Calculated properties

When Ge substituting for Sn in Cd2SnSe4 (I-4) (1 in 5) is calculated with DFT-PBEsol, the theoretical widest gap near the Fermi level is 0.697 eV and the theoretical gap between filled and empty levels is 0.697 eV.

We ran DFT-HSE06 on Zr(Gd) (site 1 of 2) in bixbyite gadolinium sesquioxide (1 out of 16) and found that its theoretical widest gap near the Fermi level is 4.875 eV and its theoretical gap between filled and empty levels is 0.000 eV. Measurements on undoped Gd2O3 (Ia-3) find a band gap of 5.2 eV.

When Ca substituting for Na in NaAg2BiBr6 (R3) (1 in 4) is calculated with r2SCAN+D3(BJ)-ATM, the theoretical widest gap near the Fermi level is 2.137 eV and the theoretical gap between filled and empty levels is 0.000 eV.

We ran r2SCAN+D3(BJ)-ATM on Al substituting for Sn in stannite Cu2CdSnSe4 (I-42m) (1 in 4) and found that its theoretical widest gap near the Fermi level is 0.391 eV and its theoretical gap between filled and empty levels is 0.000 eV. Experiment gives undoped Cu2CdSnSe4 (tetragonal, I-42m) a band gap of 0.89 eV.

We ran DFT-HSE06 on Rh(Be) in zinc blende beryllium selenide (F-43m) (1 out of 27) (remark: doubtful) and found that its theoretical widest gap near the Fermi level is 1.461 eV. In the lab, undoped BeSe (F-43m) shows a band gap of 4.2 eV.

When V(Ta)[0] in La1 N2 O1 Ta1 (Pbcm) (calculated in a cell of 40 atoms) is calculated with PBE0, the theoretical widest gap near the Fermi level is 0.727 eV, the theoretical gap between filled and empty levels is 0.000 eV, the net spin moment of the cell is 5 μB and the largest spin moment on one atom is 0.847 μB. As measured, undoped La1 N2 O1 Ta1 (phase not stated) has an optical gap of 2.0 eV (powder, diffuse reflectance onset).

We ran DFT-PBEsol on Se(O) in Ba1 Cu2 O2 (I41/amd) (1 out of 12) (remark: doubtful: it relaxed to a cell whose proportions differ from the given one's by over 8%) and found that its theoretical widest gap near the Fermi level is 1.331 eV and its theoretical gap between filled and empty levels is 1.331 eV.

When Rb(i)[0] in Cl6 Rb2 Se1 (Fm-3m) (calculated in a cell of 36 atoms) is calculated with HISS (remark: doubtful), the theoretical widest gap near the Fermi level is 1.926 eV.

When O substituting for N (next to 1 C) in MnC4N6 (P42/mnm) (1 in 24) is calculated with PBE0 (remark: not the ground state), the theoretical widest gap near the Fermi level is 3.930 eV, the theoretical gap between filled and empty levels is 3.930 eV and the largest spin moment on one atom is 4.445 μB.

When Ge(Sn) in ZnSnO3 (zinc tin trioxide) (R32) (doped with 7.14% germanium) is calculated with DFT-HSE06, the theoretical widest gap near the Fermi level is 3.128 eV and the theoretical gap between filled and empty levels is 3.128 eV. As measured, ZnSnO3 (phase not stated) has a band gap of 3.5 eV (1e+20 carriers per cm³).

When Rh substituting for Os in Cs2OsZnC6N6 (Fm-3m) (1 in 4) is calculated with DD-r2SCANH, the theoretical widest gap near the Fermi level is 3.496 eV, the theoretical gap between filled and empty levels is 3.080 eV, the net spin moment of the cell is 1 μB and the largest spin moment on one atom is 0.652 μB.

When As(Ga) in pyroxene-type BiGaO3 (doped with 12.5% arsenic) is calculated with DFT-HSE06, the theoretical widest gap near the Fermi level is 2.159 eV and the theoretical gap between filled and empty levels is 2.159 eV.

We ran DFT-PBEsol on In(Mn) in Ba1 Mn1 O4 Sr1 (I4mm) (1 out of 4) and found that its theoretical widest gap near the Fermi level is 0.599 eV and its theoretical gap between filled and empty levels is 0.000 eV.

We ran DFT-HSE06 on P(Al) in Rh2O3(II)-type aluminum(III) oxide (1 out of 16) and found that its theoretical widest gap near the Fermi level is 5.085 eV and its theoretical gap between filled and empty levels is 5.085 eV. In experiments on undoped Al2O3 (R-3c), the band gap is 9.57 eV (at an unstated temperature, by vacuum ultraviolet spectroscopy).

When I(Te) in ordered CdSe0.75Te0.25 (Pc) (1 out of 4) is calculated with DFT (LDA), the theoretical widest gap near the Fermi level is 0.261 eV and the theoretical gap between filled and empty levels is 0.000 eV.

When Ca2AuO2Br (R-3m) is calculated with DFT-HSE06, the theoretical widest gap near the Fermi level is 4.107 eV and the theoretical gap between filled and empty levels is 4.107 eV.